DFT results

We ran EAM (force field) on a PtAg₃(1 1 1) slab (No. 221) (9.3-Å-thick slab) and found that its surface energy is 1.24 J/m².
When an YAl₄N₅(1 0 0) slab (No. 12) (17.4-Å-thick slab) is calculated with HSE, the ionization potential is 5.81 eV.
When Co2Ir2C (P4/mmm) is calculated with DFT-LDA (remark: doubtful), the volume is 11.0 Å³ per atom.
We ran PBEsol+D3 on a Hg₂ZnTe₃(0 1 0) slab (No. 44) (20.6-Å-thick slab) and found that its surface energy is 0.36 J/m².
When a CuAl₃(0 1 0) slab (No. 12) (4.2-Å-thick slab) is calculated with GGA-PBE (remark: doubtful), the density of states within about 0.2 eV of the Fermi level is 0.456 states/eV per atom.
In the lab, HfO2 (phase not stated) shows an electron affinity of 2.7 eV. When an anatase hafnia(1 1 0) slab (4.2-Å-thick slab) is calculated with GGA-PBEsol, the electron affinity is 2.47 eV.
When the (10-10) surface plane of fully lithiated graphite (LiC₆) (11.2-Å-thick slab) is calculated with r²SCAN, the work function is 5.62 eV.
When HfSn₂S₅Se (No. 156) is calculated with PBE+D3(BJ), the lattice constant a is 3.671 Å and the lattice constant c is 17.50 Å.
When a 2D form of Sn₃S₅Se (No. 8) (number of layers: 1) is calculated with PET-OMat-S+D3(BJ) (machine-learned potential), the cleavage energy is 0.31 J/m².
We ran GGA-PBE on Fe₃Co₂Pt (No. 10) and found that its lattice constant a is 6.440 Å, its lattice constant b is 2.791 Å, its lattice constant c is 8.460 Å, its density is 10.70 g/cm³, its mean distance to the nearest neighbour is 2.483 Å and its β of the conventional cell is 101.2 °.
When a V_{Pd} (q = 0) center in hexagonal palladium monotelluride (32-atom supercell, Pd-rich conditions) is calculated with MACE-MPA-0 (machine-learned potential), the defect formation energy is 0.47 eV.
We ran optB88-vdW on a neutral Sb vacancy (next to 1 Al and 3 In) in InAlSb2 (P3m1) (36-atom cell, from the pure elements) (remark: doubtful: it includes the strain energy of another functional's geometry) and found that its defect formation energy is 1.41 eV.
We ran vdW-DF-cx on an ordered W₀.₅Mo₀.₅(1 0 0) slab (No. 12) (13.3-Å-thick slab) and found that its density of states within about 0.2 eV of the Fermi level is 0.701 states/eV per atom.
When an O_{N} center (site 1 of 2) in β-silicon nitride (No. 176) (1 in every 16 substituted) is calculated with GGA-PBEsol (remark: doubtful), the net spin moment of the cell is 0.111 μB and the largest spin moment on one atom is 0.004 μB.
In experiments on bulk SiO2 (P42/mnm), the optical gap is 8.75 eV (single crystal, 290 K, optical absorption threshold). When a rutile-type silicon dioxide(1 0 0) slab (10.5-Å-thick slab) is calculated with WC, the calculated smallest direct gap is 4.625 eV.
As measured, Al0.5In0.5N (alloy, wurtzite, P63mc) has an optical gap of 2.56 eV (film, sputtered on sapphire, degenerate n-type 10^20-10^21 cm-3, Burstein-Moss shifted). When the (11-20) surface of InAlN2 (R3m) (5.0 Å film) is calculated with HSE06@PBE, the calculated band gap is 1.47 eV.